Calculated properties

Crystal & Symmetry & System & Method & Atomic volume [Å³/atom] & measured \\
\hline
rhombohedral Br6 Li2 Rb1 Sb1 & No. 148 & (0001) in-plane biaxial strain of +0.8% & MS2 & 34.7 & - \\
trigonal Ga2 O6 Si1 Zn1 & No. 164 & - & PET-MAD-S 1.6+D3(BJ) (machine-learned potential) & 10.7 & - \\
monoclinic Ir3 Na3 S1 Se5 & No. 8 & - & r²SCAN & 20.0 & - \\
TiRh3 & Pm-3m & - & optB88-vdW & 14.2 & volume = 13.96 Å³/atom (diffraction) \\